Computed values

In experiments on NbLiO3 (R3c), the C33 is 245 GPa (trigonal, single crystal, 298 K), the C44 is 59.5 GPa (single crystal, congruent composition), the Poisson's ratio is 0.261 (trigonal, single crystal, 298 K, Hill average of single-crystal constants, adiabatic, ultrasonic pulse), the longitudinal speed of sound is 6.6 km/s (single crystal), the transverse speed of sound is 3.777 km/s (trigonal, single crystal, 293 K, Hill average of single-crystal constants, adiabatic, resonance) and the Debye temperature is 503 K. rhombohedral NbLiO3 [R3c] was studied in GGA-PBE, where its elastic stiffness c33 equals 216.0 GPa, its elastic stiffness c44 equals 47.72 GPa, its Hill-averaged Poisson ratio equals 0.270, its longitudinal wave speed cL in a polycrystal equals 6.316 km/s, its vt (polycrystal) equals 3.546 km/s and its θD from the mean sound velocity equals 530.3 K.
In4P3As [Cm] ((010) in-plane biaxial strain of +1%) was studied in GGA-PBEsol, where its energy difference ΔE with respect to the unstrained lattice equals 1.968 meV atom⁻¹ and its average of the two in-plane principal stresses (tension taken as positive) equals 1.217 GPa.
SnGeSe4 [I-4] ((001) in-plane biaxial strain of +1.5%) was studied in GGA-PBE, where its computed band gap equals 1.4 eV.
Within GFN1-xTB (tight binding), Al4PAs3 [Cm] is found to have a volume per atom of 22 Å3/atom.
Measurements on YN (Fm-3m) find a volume of 14.65 Å³/atom (diffraction). B1 YN was studied in LAK, where its volume per atom equals 15 Å3/atom.
Within PBEsol+D3, Ga4InPAs4 [Cm] is found to have a volume per atom of 23 Å3/atom.
Within PBE+D3(BJ), VS2 [P-3m1] is found to have a DOS at EF of 0.689 states/eV per atom and a mean carrier speed at the Fermi energy of 3.533 10⁵ m/s.
Within PET-OMAD-S+D3(BJ) (machine-learned potential), GaAlAs2 [P3m1] (at 20 GPa) is found to have a volume per atom of 18 Å3/atom.
Within GW (G0W0@LDA), HfZrO4 [P-4m2] (-0.5% biaxial strain in the (001) plane) is found to have a computed band gap of 6.1 eV.
Within GGA-PBE, an ultrathin sheet of Ti2SSe3 is found to have an electron work function of 5.4 eV.
Within GGA-PBEsol, Sc2AuAgO4 [P-6m2] is found to have a ΔEf of -2.3 eV/atom.
AlGaN2 [Pmn21] ((100) in-plane biaxial strain of -3%) was studied in PBE0@PBE, where its computed minimum direct band gap equals 5.240 eV.